Computed values

We ran Tersoff (force field) on 4H-SiC (10 GPa) and found that its lowest zone-center optical phonon frequency (negative if imaginary) is 216.8 1/cm.
When cubic AlCo (space group Pm-3m) (fixed CoSi cell) is calculated with PBEsol, the mean nearest-neighbor separation is 2.383 angstrom and the average of the 8 shortest interatomic distances from the Al site is 2.383 angstrom.
When rhombohedral ordered AlAs₀.₅Sb₀.₅ (space group R3m) ((10-10) biaxial strain, ε = +0.8%) is calculated with revPBE+D3(BJ), the lowest zone-center optical phonon frequency (negative if imaginary) is 58.14 1/cm.
When Ga2AlNAs2 (space group P3m1) is calculated with PET-MAD-S 1.6 (machine-learned potential), the volume is 18 Å³/atom.
When Hf2TiIrSi4 (space group Pm) (-1.5% uniaxial strain along [010]) is calculated with r2SCAN, the lattice constant a is 5.033 angstrom, the b lattice parameter is 3.726 angstrom, the c-axis length is 6.635 angstrom, the calculated density is 9.473 g/cm³, the mean nearest-neighbor separation is 2.495 angstrom and the shortest Ti–neighbor distance in the first coordination shell is 2.595 angstrom.
We ran PET-OMat-S (machine-learned potential) on FeAu2Ni (space group P4/mmm) (remark: not the ground state) and found that its volume is 15 Å³/atom.
When Ba2TiZrO6 (space group P4/mmm) (at 6 GPa) is calculated with PBEsol, the relative volume change is -3.245 %.
We ran PBEsol on B2 AgMg and found that its lattice constant a is 3.282 angstrom, its calculated density is 6.208 g/cm³, its mean nearest-neighbor separation is 2.842 angstrom, its shortest Ag–neighbor distance in the first coordination shell is 2.842 angstrom and its maximum first-shell bond length around silver is 2.842 angstrom. In the lab, AgMg (Pm-3m) shows a = 3.31 Å (CsCl type, 298 K) and a density of 6.05 g/cm³ (beta', single crystal, 250 K).
When orthorhombic GeH₄ (space group Cmcm) is calculated with PBEsol, the lattice constant a is 3.871 angstrom, the b lattice parameter is 9.812 angstrom, the c-axis length is 4.175 angstrom, the calculated density is 3.211 g/cm³ and the mean nearest-neighbor separation is 1.069 angstrom.
When trigonal Sn₂GeSeTe₂ (space group P-3m1) is calculated with optB88-vdW, the c33 is 68.45 GPa, the c44 is 43.36 GPa, the Poisson's ratio (Voigt–Reuss–Hill average) is 0.219, the longitudinal acoustic velocity (polycrystalline average) is 3.762 km s⁻¹, the polycrystalline transverse sound velocity is 2.257 km s⁻¹ and the elastic-constant Debye temperature T_D is 237.8 K.
When monoclinic AgH₄GaO₄ (space group P2/m) is calculated with PBE+D3, the formation energy per atom is -1.0 eV per atom.
We ran PBEsol on orthorhombic Zn₅Pt₅Li₂ (space group Cmm2) and found that its formation energy per atom is -0.4 eV per atom.
We ran PBEsol on CsAu2Cl3 (space group Cmcm) and found that its theoretical band-gap energy is 1.6 eV.
We ran GFN1-xTB (tight binding) on tetragonal Ga₂InAs₃ (space group I-4m2) ((001) biaxial strain, ε = +0.8%) and found that its lowest zone-center optical phonon frequency (negative if imaginary) is 36.41 1/cm.
We ran PBEsol on LiH (space group Fm-3m) (-2% biaxial strain in the (001) plane) and found that its theoretical band-gap energy is 2.4 eV.
When double perovskite NbYBa₂O₆ ((110) biaxial strain, ε = +0.75%) is calculated with HSE06@PBE, the theoretical band-gap energy is 4.8 eV. In the lab, unstrained NbYBa2O6 (Fm-3m) shows a band gap of 3.8 eV (powder, diffuse reflectance).
When cubic GaCr₃ (space group Pm-3n) is calculated with WC, the density of electronic states g(E) within roughly 0.2 eV on either side of the Fermi level is 0.689 states/eV per atom.
We ran r2SCAN on rhombohedral ordered CdSe₀.₄Te₀.₆ (space group R3m) and found that its hole effective mass (harmonic mean over directions) is 0.224 mₑ.
We ran PET-OMat-S (machine-learned potential) on cubic CuIn₂ (space group Fm-3m) (remark: without LO-TO splitting) and found that its maximum zone-center phonon frequency (no LO-TO splitting) is 139 1/cm.
We ran PBE on tetragonal RuHfSr₃O₇ (space group I4mm) ((001) biaxial strain, ε = -0.8%) and found that its lattice constant a is 4.020 angstrom, its c-axis length is 20.92 angstrom, its calculated density is 6.431 g/cm³, its mean nearest-neighbor separation is 2.157 angstrom, its shortest Sr–neighbor distance in the first coordination shell is 2.426 angstrom and its maximum first-shell bond length around strontium is 2.921 angstrom.
When orthorhombic ZrSnSr₂O₆ (space group Pmm2) is calculated with PBEsol, the volume is 14 Å³/atom.
We ran PBEsol on Cs2PNO6 (space group Pm) (+1% biaxial strain in the (100) plane) and found that its total energy per atom referenced to zero strain is 0.082 meV/atom and its average of the two in-plane principal stresses (tension taken as positive) is 0.101 GPa.
When ZnGeO₃ ilmenite ((10-10) biaxial strain, ε = -0.5%) is calculated with HSE06@PBE, the theoretical band-gap energy is 3.9 eV.
When InMnH3 (space group R3m) is calculated with HSEsol, the maximum atom-resolved spin moment is 1.182 μB.